Simulation summary

| compound | symmetry | case | theory | remark | result | expt. |
|---|---|---|---|---|---|---|
| tetragonal TaAu6Ni | P4/mmm, #123 | - | AM05 | doubtful: it includes the strain energy of another functional's geometry | energy of formation 0.1 eV per atom | - |
| tetragonal ZnSe | P4_2/mnm, #136 | - | r2SCAN | - | volume 24 Å³ per atom | ZnSe (F-43m): volume 22.55 Å³/atom (diffraction) |
| cubic Pb2ScNbO6 | Fm-3m, #225 | - | PBEsol | - | energy of formation -2.4 eV per atom | - |
| tetragonal Mg4Sc5Ni | P4/mmm, #123 | +2% uniaxial deformation along [001] | r2SCAN+rVV10 | - | volume 22 Å³ per atom | - |
| PbHgTe2 | Amm2 | - | rev-vdW-DF2 | doubtful | mean Fermi velocity 4.165 10⁵ m/s | - |
| monoclinic CsRbCu6Se4 | Cm, #8 | - | r2SCAN | - | density 5.971 g/cm³; mean distance to the nearest neighbour 2.582 Å; lattice constant a 15.31 Å; lattice constant b 4.033 Å; lattice constant c 8.814 Å; β of the conventional cell 110.6 ° | - |
| orthorhombic CdSnZn2Te4 | Aem2, #39 | - | SevenNet-l3i5 (machine-learned potential) | - | energy of formation -0.4 eV per atom | - |
| monoclinic CdMg4Se3Te2 | Cm, #8 | - | BEEF-vdW | - | volume 30 Å³ per atom | - |